DFT results

compound; space group; system; measured; theory; remark; result
magnesium metagermanate; R32, rhombohedral; -; MgGeO3 (Pbca): optical gap = 5.68 eV (polycrystal, 295 K, diffuse reflectance); HSE06 hybrid DFT; -; calculated minimum direct energy gap 4.877 eV
InAlPSb; Pmm2, orthorhombic; +4.5% shear deformation between [010] and [100]; -; GW (G0W0 from PBE); -; calculated bandgap 0.56 eV
Nb4VC2N3; P-6m2; -; -; DFT (PBEsol); -; cell volume per atom 10.5 Å³/atom
GeSi3C3Sn; P3m1, trigonal; -; -; DFT (PBE); -; E_form 0.33 eV/atom
lead zirconate titanate 50/50; Pmm2, orthorhombic; ε_biax = +2.25% in the (010) plane, all other strains zero; -; DFT (PBEsol); -; "E_strained − E_unstrained 9.697 meV atom⁻¹; avg. in-plane stress (+ = tension) 4.712 GPa"
SnSrHf2O6; P4/mmm, tetragonal; pressure: 12 GPa; -; SevenNet-l3i5 (machine-learned potential); -; cell volume per atom 13.3 Å³/atom
HGaO2; Pmn21, orthorhombic; fixed HAlO2 cell; HGaO2 (α, orthorhombic, Pnma): optical gap = 5.27 eV (direct allowed, sol-gel film on quartz annealed at 300 C, UV-VIS absorption); DFT (PBE); -; calculated minimum direct energy gap 4.211 eV
Fe5Co2Pd2Ni; Amm2, orthorhombic; uniaxially strained by -2% along [100]; -; MACE-MPA-0 (machine-learned potential); -; "E_strained − E_unstrained 1.716 meV atom⁻¹; uniaxial normal stress (compression negative) -2.267 GPa"
CaIrSi3; I4mm; -; -; LAK; -; average DOS within approximately ±0.2 eV of the Fermi level 0.362 states/eV per atom
La4Y2O9; C2/m, monoclinic; -; -; LDA (VWN); -; harmonic average of the effective mass of holes over crystal directions 1.741 mₑ
Ga2SiO5; Pnma, orthorhombic; -; -; DFT (PBE); -; calculated bandgap 3.19 eV
Ge3C; P-4m2; -; -; DFT-LDA; doubtful; average DOS within approximately ±0.2 eV of the Fermi level 0.069 states/eV per atom
ZrSn2GeSi2N8; Pm, monoclinic; uniaxially strained by -3% along [001]; -; DFT (PBE); -; "longest center-to-vertex distance in the Ge coordination polyhedron 1.905 Å; average lateral strain 0.862 %"
tricesium bismuthide; Fm-3m, cubic; pressure: 2 GPa; -; r2SCAN+D3(BJ)-ATM; -; total (electronic + ionic) dielectric constant 13.4
CsI; Fm-3m; +3% biaxial strain in the (001) plane, other dimensions held; -; LAK; -; "E_strained − E_unstrained 9.201 meV atom⁻¹; avg. in-plane stress (+ = tension) 0.799 GPa"
NbMoAs4; Cm, monoclinic; -; -; r2SCAN meta-GGA; -; cell volume per atom 17.6 Å³/atom
Sc2YInN4; Pmm2; -; -; DFT (PBEsol); doubtful; "relative permittivity εr (electronic contribution, averaged over directions) 10.81; polarization-averaged long-wavelength refractive index 3.288"
Ta3TiC4; Pmmm, orthorhombic; -; -; DFT-LDA; -; cell volume per atom 10.5 Å³/atom
LiIn; Fd-3m, cubic; -; a = 6.789 Å (NaTl type), density = 5.158 g/cm³ (single crystal, 293 K); r2SCAN meta-GGA; -; "lattice parameter a 6.818 Å; mass per unit volume 5.104 g/cm3; average nearest-neighbor distance 2.952 Å; shortest interatomic distance involving In 2.952 Å"
CuAu-I ordered InGaAs2; P-4m2; -1.5% biaxial strain in the (001) plane; -; DFT (PBE); -; cell volume per atom 26.2 Å³/atom
SnSi2; I-4m2, tetragonal; under biaxial strain of -1.5% in the (001) plane; -; GFN1-xTB (tight binding); -; cell volume per atom 24.8 Å³/atom
Ag3Sb; Pmm2, orthorhombic; +4.5% shear deformation between [001] and [010]; -; SevenNet-l3i5 (machine-learned potential); -; "E_strained − E_unstrained 1.845 meV atom⁻¹; τ_shear 0.636 GPa"
theta-Al2Cu; I4/mcm; -; formation enthalpy = -9.75 kcal/mol (298 K); PBE+D3(BJ); doubtful: it includes the strain energy of another functional's geometry; E_form -0.14 eV/atom
SrCaF4; R-3m; -1.5% biaxial strain in the (0001) plane; -; GW (G0W0 from PBE); -; calculated bandgap 10.35 eV